DFT results

In experiments on CdS (P63mc), the electron affinity is 4.5 eV (n-type). According to GGA-PBEsol, the cubic cadmium sulfide (1 1 0) surface (space group F-43m, #216) (14.4 Å film) has an electron affinity of 4.57 eV.
According to DFT-LDA, the rock salt cesium bromide (0 0 1) surface (14.4 Å film) has an electron affinity of 1.25 eV.
According to GGA-PBEsol, neutral V_In in chalcopyrite silver indium sulfide (space group I-42d, #122) (32-atom cell, from the pure elements) has a defect formation energy of 4.00 eV.
At the HSEsol level, the Hg2SeTe (1 1 0) surface (space group Pmc2_1, #26) (3.9 Å film) shows an electron affinity of 4.08 eV.
At the DFT-LDA level, SnGe3Se4 (space group Pm-3m) shows a highest zone-centre vibration of the computed cell of 148.3 cm⁻¹.
According to GGA-PBEsol, Ta2AsP (space group P-6m2, #187) has a density of states within about 0.4 eV of the Fermi level of 0.178 states/eV per atom.
At the GGA-PBEsol level, Cd2Pt5Pd7Li2 (space group I-42m, #121) shows an energy of formation of -0.26 eV per atom.
According to GGA-PBEsol, a sheet of HfS2 has a lattice constant a of 3.596 Å and a height between the outermost atoms of 2.901 Å.
At the GGA-PBEsol level, neutral V_O (site 2 of 3) in Si2GeO6 (space group C2, #5) (36-atom cell) shows a mean outward shift of the defect site's first shell of neighbours of -0.268 Å and a largest shift of a host atom of 0.572 Å.
According to PET-OMat-S (machine-learned potential), the rutile vanadium dioxide (0 0 1) surface (4.2 Å film) has a surface energy of 1.67 J/m².
According to GGA-PBEsol, LiAg2Ga (space group Fm-3m) has a lattice constant a of 6.251 Å, a density of 7.952 g/cm³, a mean distance to the nearest neighbour of 2.707 Å and a mean distance from Ga to its 8 nearest neighbours of 2.707 Å.
At the GGA-PBEsol level, the Bi4PO4Cl (0 1 0) surface (space group C2/m, #12) (3.8 Å film) shows an electron affinity of 3.40 eV.
At the MACE-MPA-0 (machine-learned potential) level, neutral Al_Cu (4-fold site) in AlIn2Cu3O6 (space group C2/m, #12) (36-atom cell, from the pure elements) shows a defect formation energy of -1.51 eV.
According to DFT-LDA, the GeSiN2O (0 1 0) surface (space group Cc, #9) (5.6 Å film) has an ionization potential of 6.61 eV.
At the rev-vdW-DF2 level, the AgScGe (10-10) surface (space group P-62m, #189) (3.9 Å film) (remark: doubtful: it includes the strain energy of another functional's geometry) shows a surface energy of 1.45 J/m².
According to HSE06@PBE, the (010) surface of HfZrO4 (space group Pc) (5.0 Å film) has an ionization potential of 8.39 eV.
Experiment gives bulk Sb2Se1.5Te1.5 (alloy) an optical gap of 0.09 eV (optical properties). According to PBEsol+D3(BJ), the Sb4Se3Te3 (0 1 0) surface (space group C2/m, #12) (8.3 Å film) has a theoretical band gap of 0.84 eV.
According to SevenNet-l3i5+D3(BJ) (machine-learned potential), GaIn3O6 (space group R3, #146) has an energy of mixing from In2O3 and Ga2O3 in the R-3c structure of 17.97 meV/atom.
At the GGA-PBEsol level, a sheet of ZrAsBr (space group P3m1) (3 layers) shows a theoretical band gap of 0.31 eV.
Experimentally, undoped ZrTiO4 (alloy, Pbcn) has a band gap of 3.65 eV (diffuse reflectance at room temperature). At the PBEsol0 level, a neutral Ti-on-Zr antisite in ZrTiO4 (space group Pnc2) (24-atom cell) shows a theoretical widest gap near the Fermi level of 5.144 eV and a theoretical gap between filled and empty levels of 5.144 eV.
According to r2SCAN meta-GGA, SnCs4GeCl12 (space group R-3m, #166) (remark: doubtful) has a hole mass (harmonic mean over directions) of 2.545 m_e.
According to GGA-PBE, a (110) film of CoFe (about 10 Å thick, with Mo for the outermost Fe) has a work function of 4.54 eV.
Measurements on CdSe (P63mc) find a shear modulus of 15.3 GPa, a Young's modulus of 50 GPa and a Poisson's ratio of 0.37. According to optB88-vdW, CdSe (space group Fm-3m) has a shear modulus (Hill average) of 29.41 GPa, a Young's modulus (Hill average) of 76.15 GPa, an elastic constant C11 of 110.5 GPa, an elastic constant C12 of 37.51 GPa, an elastic constant C44 of 25.46 GPa and a Poisson's ratio (Hill average) of 0.295.
At the GGA-PBE level, CuZrSiAs (space group P4/nmm, #129) shows a density of states within about 0.4 eV of the Fermi level of 0.200 states/eV per atom.